CuLa2SiN4 [P-1] by DFT-r2SCAN (remark: the magnetic order is undecided) => maximum local magnetic moment 0.08 Bohr magnetons, magnetization 0.00 T, absolute DOS spin polarization at EF 18 %, energy of the lowest non-ferromagnetic order relative to the ferromagnetic state 0.0 meV per magnetic atom
zinc molybdate [I-4] by DFT-r2SCAN => total magnetic moment per atom 0.00 μB per atom
NbCo2BaN3 [P-4m2] by DFT-r2SCAN => maximum local magnetic moment 1.71 Bohr magnetons, magnetization 0.00 T, absolute DOS spin polarization at EF 0.00 %, energy of the lowest non-ferromagnetic order relative to the ferromagnetic state -14 meV per magnetic atom
B2SeS2 [I-42d] by r2SCAN+rVV10 => E_form -0.40 eV atom⁻¹
Fe12V5O30P [C2] by r2SCAN+U => E_form -1.96 eV atom⁻¹
MnAuSi2 [Amm2] by DFT-r2SCAN => calculated VBM–CBM gap 0.00 eV
LiCu2O2 [Pnma] by r2SCAN+U => bulk modulus K 103 GPa
Bi2SiS5 [P-1] by r2SCAN+rVV10 => E_form -0.50 eV atom⁻¹
Tc2Fe2Zn2O9 [P-3c1] by DFT-r2SCAN => E_form -1.63 eV atom⁻¹
InZr3F13 [P-3m1] by r2SCAN+rVV10 => total magnetic moment per atom 0.00 μB per atom
MnLi3N2 [Ibam] by DFT-r2SCAN => E_form -0.60 eV atom⁻¹
Ta2ON2 [Imm2] by DFT-r2SCAN => total magnetic moment per atom 0.00 μB per atom
FeSrBa2N3 [P-1] by DFT-r2SCAN => maximum local magnetic moment 1.65 Bohr magnetons, magnetization 0.00 T, energy of the lowest non-ferromagnetic order relative to the ferromagnetic state -36 meV per magnetic atom
ZnCu3O4 [P-1] by DFT-r2SCAN => calculated VBM–CBM gap 0.41 eV
CuVO3 [R-3c] by DFT-r2SCAN => mean atomic volume 9.6 A^3/atom
Bi4Pd3Rh2 [Pmm2] by r2SCAN+rVV10 => total magnetic moment per atom 0.00 μB per atom
GeV2S5 [C222] by r2SCAN+rVV10 => mass density 3.75 g/cm3, energy relative to the most stable decomposition products 51 meV per atom, energy of cohesion 4.55 eV atom⁻¹
AlIr2Mn3 [Fd-3m] by DFT-r2SCAN => E_form -0.49 eV atom⁻¹
Al2CoMn5Ta4 [C2/m], double counting: fixed, kelvin: 600 by r2SCAN+DMFT at 600 K with a fixed double counting, paramagnetic => charge gap of the paramagnetic DMFT solution 0.0 eV, maximum DMFT instantaneous local moment √⟨m_z²⟩ 2.33 Bohr magnetons
BeYBO4 [I-4] by DFT-r2SCAN => shear modulus μ 92 GPa, elastic modulus 234 GPa
(110) NiCoVMg3 surface [F-43m] by DFT-r2SCAN => work function φ 3.10 eV
Co3Au [P3] by DFT-r2SCAN => E_form 0.04 eV atom⁻¹
copper metaborate [C2/c] by r2SCAN+U => mean atomic volume 7.8 A^3/atom [experiment: CuB2O4 (I-42d): volume 8.90 Å³/atom (diffraction)]
Au2Ga2SiO4 [P-1], no spin by DFT-r2SCAN => mass density 7.61 g/cm3, energy of cohesion 4.83 eV atom⁻¹, density of states at the Fermi level 0.098 per eV per atom
(100) chromium monogermanide surface [P2_13] by DFT-r2SCAN => surface formation energy 1.15 J/m²
Sc7Si3 [P63mc] by DFT-r2SCAN => mean atomic volume 21.2 A^3/atom
MoGe2P6 [P-1] by r2SCAN+rVV10 => E_form -0.16 eV atom⁻¹
ScMgN [P4/nmm] by DFT-r2SCAN => calculated VBM–CBM gap 0.00 eV
VSc2CoN4 [P2_1/c] by DFT-r2SCAN => mean atomic volume 9.9 A^3/atom
manganese dioxide [Pbcn] by r2SCAN+U => energy lowering from the most stable collinear to a spiral spin structure 1.0 meV per magnetic atom, spin-spiral rotation angle per unit length 250 ° per nm, spin-spiral period 14 angstrom
MnRuO3(SO4) [P-3] by HSE06+D3 => E_form -1.26 eV atom⁻¹
ZrCr2NiO6 [P-1] by r2SCAN+U => maximum local magnetic moment 2.40 Bohr magnetons, magnetization 0.00 T, energy of the lowest non-ferromagnetic order relative to the ferromagnetic state -17 meV per magnetic atom